DFT results

Compound & Space group & Case & Functional & Remark & Calculated energy band gap [eV] & observed \\
\hline
FeCdIn$_{5}$ & Ama2 & - & LDA & - & 0.00 & - \\
C3H9ClGe & P21/m & - & HSE06+D3 & - & 6.82 & - \\
Bi$_{2}$Sb$_{2}$Se$_{3}$ & R-3m & - & vdW-DF3-opt2 & - & 0.00 & - \\
CrCl$_{6}$ & P-31m & - & rev-vdW-DF2 & - & 0.00 & - \\
LaNi$_{2}$Ga & P6$_{3}$/mmc & - & AM05+U & - & 0.00 & - \\
HgAlInSe$_{2}$Te$_{2}$ & C2 & - & GW (G0W0@r2SCAN) & - & 1.87 & - \\
rhombohedral lanthanum gallium oxide & - & - & HSE06 & - & 5.55 & LaGaO3 (Pnma): band gap 4.4 eV \\
C$_{10}$H$_{8}$Br$_{2}$F$_{2}$N$_{2}$Pd & P-1 & under 1 GPa & HSE06 & - & 3.59 & - \\
BiTe$_{2}$Br$_{4}$ & P-1 & - & rev-vdW-DF2 & - & 0.81 & - \\
Na$_{3}$SeO$_{4}$F & I4/mcm & - & HSE06@PBE & - & 5.65 & - \\
AgCuHgSnSe$_{4}$ & C2 & - & r2SCAN & - & 0.00 & - \\
Mo$_{2}$VReTe$_{8}$ & Imm2 & - & HSE06 & - & 0.91 & - \\
KNaZnCdSbP & P3m1 & - & evGW@r2SCAN & - & 1.11 & - \\
Mn$_{3}$MoO$_{6}$ & R-3 & - & HSE06 & - & 1.21 & - \\
ZnSc4As4S & R3m & -0.5% uniaxial strain along [11-20] & HSE06 & - & 1.99 & - \\
C$_{6}$H$_{15}$N$_{3}$O$_{7}$ & P2$_{1}$ & under 2 GPa & r2SCAN+D3(BJ) & - & 4.15 & - \\
Sc$_{2}$GeTe & P-3m1 & - & PBEsol & - & 0.00 & - \\
K2ScH5 & P4/mmm & - & MS2 & - & 2.83 & - \\
L10 TiIr & - & shear strain of +1.8% between the [001] and [100] directions & HSE12s+SOC & - & 0.00 & unstrained TiIr (phase not stated): band gap 0 eV (a metal, no gap) \\
MnNbCo$_{4}$ & F-43m & - & PBEsol & - & 0.00 & - \\
CIN & R3m & at 1 GPa & DD-RSH-CAM & - & 7.08 & - \\
Cu2ZnGeS4 & Ama2 & - & PBEsol+D3 & - & 0.27 & Cu2ZnGeS4 (orthorhombic, Pmn21): band gap 2.1 eV \\
Mn$_{4}$FeRu$_{3}$Ni$_{4}$Al$_{4}$ & P-43m & - & PBEsol & - & 0.00 & - \\
ordered Ta$_{0.25}$Nb$_{0.75}$Au$_{2}$ & Immm & - & PBEsol+DMFT & - & 0.00 & - \\
LuCoIr$_{4}$ & Cmmm & under 10 GPa & SCAN & - & 0.00 & - \\
Mg$_{4}$Cd$_{4}$S$_{7}$Se & P3m1 & - & HSE06 & - & 2.83 & - \\
Li$_{2}$MnSiSe$_{4}$ & I-42m & - & HSE06 & - & 2.97 & - \\
scheelite-type PbWO4 & I41/a & - & BEEF-vdW & - & 3.48 & optical gap 4.2 eV (room-temperature reflectance maximum) \\
VFeCoAu & Pmmm & - & PBEsol+SOC & doubtful & 0.00 & - \\
CH$_{7}$Ga$_{3}$O & P-1 & - & PBEsol+D3(BJ) & - & 2.61 & - \\
AuAsSe & P21/m & at 4.5 GPa & WC & - & 0.00 & - \\
In$_{6}$AlP$_{3}$As$_{4}$ & R3m & - & mBEEF & - & 0.00 & - \\